DFT results

Q: What does GGA-PBEsol give for Ag2GaBC2 (P-6m2, No. 187)?
A: The cell volume per atom is 12.3 A^3/atom.

Q: What does PET-MAD-S 1.6 (machine-learned potential) give for Ba4PbTi5O15 (P4/mmm) (+1.5% biaxial strain in the (001) plane)?
A: The cell volume per atom is 12.9 A^3/atom.

Task: estimate the GGA-PBE result for Ga3AlN4 (Pm) (-0.75% biaxial strain in the (001) plane).
Answer: cell volume per atom 11.4 A^3/atom

Q: What does GFN1-xTB (tight binding) give for Ga5AlAs6 (P3m1, No. 156)?
A: The cell volume per atom is 23.6 A^3/atom.

Task: estimate the GGA-PBE result for Cu5CoSn2 (Pmm2, No. 25) (pressurized to 2.5 GPa).
Answer: cell volume per atom 13.9 A^3/atom

Task: estimate the GGA-PBE result for Cs4TlF5 (C2/m).
Answer: cell volume per atom 27.4 A^3/atom

Task: estimate the DFT-LDA result for PdNiIn2 (P21/m, No. 11).
Answer: cell volume per atom 16.2 A^3/atom

Q: What does MACE-MPA-0 (machine-learned potential) give for SnGe5 (P3m1, No. 156) (pressurized to 3 GPa)?
A: The cell volume per atom is 24.2 A^3/atom.

Task: estimate the GGA-PBE result for Mg2InVO6 (Cc, No. 9) (+3% isotropic strain within the (001) plane).
Answer: cell volume per atom 12.7 A^3/atom

Task: estimate the GGA-PBEsol result for GaB3As2Sb2 (P3m1, No. 156) (under uniaxial strain of +1.6% in the [0001] direction).
Answer: cell volume per atom 18.2 A^3/atom

Q: What does r²SCAN give for Nb2O5 (Pmmn)?
A: The cell volume per atom is 14.0 A^3/atom.
Experiment gives Nb2O5 (C2/c) a volume of 11.91 Å³/atom (diffraction).

Task: estimate the GGA-PBE result for AlB7N8 (Cm, No. 8) (+2% isotropic strain within the (001) plane).
Answer: cell volume per atom 6.7 A^3/atom

Q: What does GGA-PBEsol give for NbMnIrNi (Pmm2, No. 25) (under uniaxial strain of +0.5% in the [100] direction)?
A: The cell volume per atom is 13.5 A^3/atom.

Q: What does GGA-PBEsol give for LiAg2Al (Fm-3m)?
A: The cell volume per atom is 15.2 A^3/atom.
In the lab, LiAg2Al (Fm-3m) shows a volume of 15.74 Å³/atom (diffraction).

Q: What does BLYP give for B20 NiSi (P213)?
A: The cell volume per atom is 12.2 A^3/atom.
Experiment gives NiSi (Pnma) a volume of 12.10 Å³/atom (diffraction).

Task: estimate the MACE-MPA-0 (machine-learned potential) result for ZnIn2SiO6 (P-6m2).
Answer: cell volume per atom 12.2 A^3/atom

Q: What does PBE+D3(BJ) give for V2SSe2 (P-3m1) (at 1 GPa)?
A: The cell volume per atom is 21.3 A^3/atom.

Q: What does GGA-PBEsol give for KTaS3 (Pm-3m, No. 221)?
A: The cell volume per atom is 22.3 A^3/atom.

Q: What does MACE-MPA-0 (machine-learned potential) give for Co2NiCu2 (Imm2, No. 44)?
A: The cell volume per atom is 11.3 A^3/atom.

Task: estimate the GGA-PBE result for GeSiC2 (P-4m2, No. 115).
Answer: cell volume per atom 11.3 A^3/atom

Task: estimate the GGA-PBEsol result for Zr2GeSiO8 (Pmmm, No. 47).
Answer: cell volume per atom 10.9 A^3/atom

Task: estimate the AM05 result for NiCu3 (Cmmm, No. 65) (pressurized to 1.5 GPa).
Answer: cell volume per atom 10.9 A^3/atom

Q: What does GFN1-xTB (tight binding) give for Ga2PAs (Cm, No. 8) (under uniaxial strain of +1.6% in the [001] direction)?
A: The cell volume per atom is 23.3 A^3/atom.

Task: estimate the GGA-PBEsol result for Al2PAs (P-4m2, No. 115).
Answer: cell volume per atom 21.7 A^3/atom

Q: What does GGA-PBEsol give for ThNiPb (P-62m, No. 189)?
A: The cell volume per atom is 22.0 A^3/atom.

Task: estimate the PET-OMAD-S (machine-learned potential) result for Pb4HfZrSn2O12 (Amm2) (+1% biaxial strain in the (100) plane).
Answer: cell volume per atom 14.2 A^3/atom

Task: estimate the r²SCAN result for HfGeSi2O8 (P3m1, No. 156).
Answer: cell volume per atom 20.7 A^3/atom

Task: estimate the r²SCAN result for AlLuO3 (P3m1, No. 156).
Answer: cell volume per atom 11.7 A^3/atom

Q: What does GFN1-xTB (tight binding) give for Mo2S3Se (Pmn21, No. 31) (remark: doubtful: it relaxed to a cell whose proportions differ from the given one's by over 8%)?
A: The cell volume per atom is 18.5 A^3/atom.

Task: estimate the SevenNet-l3i5 (machine-learned potential) result for ilmenite-type manganese metastannate (R-3, No. 148).
Answer: cell volume per atom 12.6 A^3/atom
In experiments on it, the volume is 12.02 Å³/atom (diffraction).

Task: estimate the WC result for zincblende zinc sulphide.
Answer: cell volume per atom 19.7 A^3/atom
As measured, it has a volume of 19.09 Å³/atom (diffraction).

Task: estimate the r²SCAN result for zincblende indium(III) antimonide (F-43m, No. 216).
Answer: cell volume per atom 35.2 A^3/atom
Measurements on it find a volume of 34.12 Å³/atom (diffraction).